Crystal; Space group; Case; Method; Calculated band gap E_g [eV]; experiment
Mn2FeGa intermetallic; #216; -; DFT-HSE06; 0.00; -
ZrCu2Si2; I4/mmm; (100) surface, 5.6 Å film; DFT-HSE06; 0.00; -
(110) SrAsH surface; #11; 12.6-Å-thick slab; DFT-HSE06; 1.50; -
La2RuIr3; P63/mmc; -; BLYP; 0.00; -
Ca2WO5; C2; (001) surface, 16.1 Å film; HSEsol; 5.03; -
Hf4Ta4GaSi3 (hafnium tantalum gallium silicide); #3; -; HISS; 0.00; -
ScSeS; #12; -; DFT-HSE06; 0.93; -
TiGeTe6; #12; -; rev-vdW-DF2; 0.32; -
NbV5; P2/m; -; PBEsol+SOC; 0.00; -
ZnAlSbTe; #160; -; LAK; 1.85; -
Bi2Te2Se; P21/m; (010) surface, 8.7 Å film; HISS; 1.25; bulk Bi2Te2Se (kawazulite, rhombohedral tetradymite-type, R-3m): band gap = 0.3 eV (single crystal, 295 K, infrared reflectance with Kramers-Kronig analysis)
GaAlTeS; #156; -; M06-SX; 1.71; -
CrSi; P4/nmm; (100) surface, 10.5 Å film; DFT (LDA); 0.00; bulk CrSi (P213): band gap = 0 eV (metallic, no gap)
Ag7Cu2 intermetallic; #2; -; HISS; 0.00; -
SrLaNiO4 (strontium lanthanum nickel oxide); #107; (100) slab, 3.8-Å-thick slab; DFT-HSE06; 1.25; -
NaCaP (sodium calcium phosphide); #216; (110) slab, 14.2-Å-thick slab; DFT-HSE06; 1.95; -